Mn1 V1 (space group Pm-3m, cubic) by LDA → crystallographic density D$_x$ 7.908 g/cm3, average distance from each atom to its closest neighbor 2.435 angstrom, lattice parameter along the a axis 2.812 angstrom, average distance from the V site to its 8 nearest neighbors 2.435 angstrom; vs lab value: a = 2.904 Å (powder, X-ray Debye-Scherrer)
Co1 Se4 V1 (space group Cmmm, orthorhombic) by LDA → crystallographic density D$_x$ 6.498 g/cm3, average distance from each atom to its closest neighbor 2.333 angstrom, lattice parameter along the a axis 7.840 angstrom, lattice constant b 8.012 angstrom, lattice parameter c 3.464 angstrom, average distance from the Se site to its 3 nearest neighbors 2.360 angstrom
Ca2ZrSnO6 (space group Amm2) by PBEsol → crystallographic density D$_x$ 4.697 g/cm3, average distance from each atom to its closest neighbor 2.093 angstrom, lattice parameter along the a axis 4.050 angstrom, lattice constant b 8.090 angstrom, lattice parameter c 8.332 angstrom, average distance from the Ca site to its 4 nearest neighbors 2.442 angstrom
As3 B4 N1 (space group R3m, rhombohedral) by PBE → crystallographic density D$_x$ 4.848 g/cm3, average distance from each atom to its closest neighbor 1.897 angstrom, lattice parameter along the a axis 3.256 angstrom, lattice parameter c 31.55 angstrom, mean first-shell distance at the B site 1.977 angstrom
zinc-blende ZnSe (space group F-43m, cubic) by PBE → crystallographic density D$_x$ 5.071 g/cm3, average distance from each atom to its closest neighbor 2.485 angstrom, lattice parameter along the a axis 5.740 angstrom, average distance from the Se site to its 4 nearest neighbors 2.485 angstrom; vs lab value: density = 5.27 g/cm³ (zincblende), a = 5.669 Å (300 K)
O2 Pb1 Sb1 (space group P6$_3$/mmc, hexagonal) by PBE → crystallographic density D$_x$ 7.679 g/cm3, average distance from each atom to its closest neighbor 2.203 angstrom, lattice parameter along the a axis 3.572 angstrom, lattice parameter c 14.12 angstrom, average distance from the Sb site to its 2 nearest neighbors 2.101 angstrom
Co1 Cu1 In2 (space group P4/mmm, tetragonal) by PBEsol (remark: not the ground state) → crystallographic density D$_x$ 9.451 g/cm3, average distance from each atom to its closest neighbor 2.699 angstrom, lattice parameter along the a axis 3.112 angstrom, lattice parameter c 6.388 angstrom, average distance from the In site to its 14 nearest neighbors 2.899 angstrom
WMo3O8 (space group P2/m) by r2SCAN → crystallographic density D$_x$ 7.542 g/cm3, average distance from each atom to its closest neighbor 1.958 angstrom, lattice parameter along the a axis 4.936 angstrom, lattice constant b 2.712 angstrom, lattice parameter c 9.863 angstrom, β (conventional cell) 90.12 °
ζ-MnZn$_{13}$ by PBEsol → crystallographic density D$_x$ 7.656 g/cm3, average distance from each atom to its closest neighbor 2.535 angstrom, lattice parameter along the a axis 10.51 angstrom, lattice constant b 7.519 angstrom, lattice parameter c 5.063 angstrom, β (conventional cell) 101.0 °; vs lab value: a = 13.483, b = 7.663, c = 5.134 Å (on the paper's own axes)
Pb2HfTiO6 (space group Fm-3m), +2.4% uniaxial strain along [110] by r2SCAN → crystallographic density D$_x$ 9.277 g/cm3, average distance from each atom to its closest neighbor 2.133 angstrom, minimum first-shell coordination distance d$_{min}$ of Pb 2.746 angstrom, longest center-to-vertex distance in the Pb coordination polyhedron 2.960 angstrom, mean lateral strain ε$_{lat}$ -0.667 %
YGe2TaO6 (space group Fm-3m) by PBEsol → crystallographic density D$_x$ 6.087 g/cm3, average distance from each atom to its closest neighbor 2.170 angstrom, lattice parameter along the a axis 8.231 angstrom, average distance from the Y site to its 6 nearest neighbors 2.156 angstrom
Ca2TiNbO6 (space group P4/mmm) by r2SCAN → crystallographic density D$_x$ 4.322 g/cm3, average distance from each atom to its closest neighbor 2.098 angstrom, lattice parameter along the a axis 3.934 angstrom, lattice parameter c 7.869 angstrom, average distance from the Ca site to its 12 nearest neighbors 2.786 angstrom